First-principles data

Q: What does PBEsol give for TaW2MoS8 (P-6m2) (remark: doubtful)?
A: The DOS near E_F (about ±0.4 eV) is 0.172 states/eV per atom.

Q: What does PBE give for orthorhombic W2TiMoSe8 (Pmm2) (under biaxial strain of +2% in the (010) plane)?
A: The DOS near E_F (about ±0.4 eV) is 0.301 states/eV per atom.

Task: estimate the optB88-vdW result for Ti3Ta3Al2C4 (P-3m1) (+0.8% biaxial strain in the (11-20) plane).
Answer: DOS near E_F (about ±0.4 eV) 0.300 states/eV per atom

Q: What does MS2 give for orthorhombic Co2FeAl (Cmmm) (Cmmm-ordered, unlike-pair fraction 50%)?
A: The DOS near E_F (about ±0.4 eV) is 0.318 states/eV per atom, the spin polarisation of the electronic states near the Fermi level is 39.96 % and the highest spin moment of any atom is 2.792 μ_B.
When CoFe0.5Al0.5 (Pm-3m) is measured, the ordered moment is 2.68 μB (film, 10 nm, for Fe, 300 K, XMCD sum rules).

Q: What does PBE give for hexagonal CuO (P6_3/mmc) (remark: doubtful)?
A: The DOS near E_F (about ±0.4 eV) is 0.941 states/eV per atom.

Task: estimate the PBEsol result for monoclinic Au10SnBi (C2) (uniaxial [100] strain of +0.8%).
Answer: DOS near E_F (about ±0.4 eV) 0.308 states/eV per atom

Q: What does WC give for tetragonal TiTa2Co9 (P4/mmm) (P = 2.5 GPa)?
A: The DOS near E_F (about ±0.4 eV) is 1.096 states/eV per atom.

Q: What does MS2 give for monoclinic PtNiGe (Pm) (+1.6% (010) biaxial strain, out-of-plane dimension fixed)?
A: The DOS near E_F (about ±0.4 eV) is 0.302 states/eV per atom.

Task: estimate the r2SCAN result for orthorhombic Hf2ZrC3 (Cmcm).
Answer: DOS near E_F (about ±0.4 eV) 0.118 states/eV per atom

Task: estimate the PW91 result for trigonal Hf3Zr3Al6C10 (P3m1).
Answer: DOS near E_F (about ±0.4 eV) 0.091 states/eV per atom

Q: What does rSCAN give for hexagonal TaNbC2 (P-6)?
A: The DOS near E_F (about ±0.4 eV) is 0.463 states/eV per atom.

Task: estimate the PBE+D3(BJ) result for HfNbSn2Se8 (Cm) (on the lattice of HfNbSn2S8).
Answer: DOS near E_F (about ±0.4 eV) 0.296 states/eV per atom

Q: What does PBEsol give for trigonal Mn6SSe4Te (P3m1) (lattice parameters set to Zn6SSe4Te values)?
A: The DOS near E_F (about ±0.4 eV) is 0.692 states/eV per atom, the spin polarisation of the electronic states near the Fermi level is -24.97 % and the highest spin moment of any atom is 4.121 μ_B.

Q: What does r2SCAN give for cubic V4FeS8 (F-43m) (remark: doubtful)?
A: The DOS near E_F (about ±0.4 eV) is 0.574 states/eV per atom.

Q: What does r²SCAN+rVV10 give for tetragonal CrN (I4/mmm) (remark: doubtful)?
A: The DOS near E_F (about ±0.4 eV) is 0.137 states/eV per atom.

Task: estimate the LDA result for Ti4S5Se3 (P3m1) (P3m1 order with 10% unlike pairs).
Answer: DOS near E_F (about ±0.4 eV) 0.449 states/eV per atom

Task: estimate the PBE+D3(BJ) result for Mo3TaS8 (P-6m2).
Answer: DOS near E_F (about ±0.4 eV) 0.175 states/eV per atom

Q: What does WC give for orthorhombic FePt3Pd2 (Pmmm) (remark: doubtful: the average over energy may be far from the value at the Fermi level itself, and can even change the other way)?
A: The DOS near E_F (about ±0.4 eV) is 1.170 states/eV per atom and the spin polarisation of the electronic states near the Fermi level is -12.17 %.

Task: estimate the LDA result for hexagonal V2WMoS8 (P-6m2) (under biaxial strain of -1.5% in the (0001) plane).
Answer: DOS near E_F (about ±0.4 eV) 0.384 states/eV per atom and highest spin moment of any atom 0.000 μ_B

Q: What does WC give for hexagonal TaTi2C2Si (P-6m2) (uniaxial [11-20] strain of +1.6%)?
A: The DOS near E_F (about ±0.4 eV) is 0.360 states/eV per atom.

Q: What does AM05 give for orthorhombic RhCoCuNi (Pmm2) (Pmm2-ordered, unlike-pair fraction 100%)?
A: The DOS near E_F (about ±0.4 eV) is 1.279 states/eV per atom, the spin polarisation of the electronic states near the Fermi level is -52.93 % and the highest spin moment of any atom is 1.897 μ_B.

Task: estimate the vdW-DF result for C5Si7 (P3m1) (at 1.5 GPa).
Answer: DOS near E_F (about ±0.4 eV) 0.173 states/eV per atom

Task: estimate the BLYP result for Ag2CuIn (P3m1).
Answer: DOS near E_F (about ±0.4 eV) 0.288 states/eV per atom

Q: What does PBEsol give for cubic CoNi3Cu8 (Pm-3m)?
A: The DOS near E_F (about ±0.4 eV) is 0.864 states/eV per atom, the spin polarisation of the electronic states near the Fermi level is -26.83 % and the highest spin moment of any atom is 1.399 μ_B.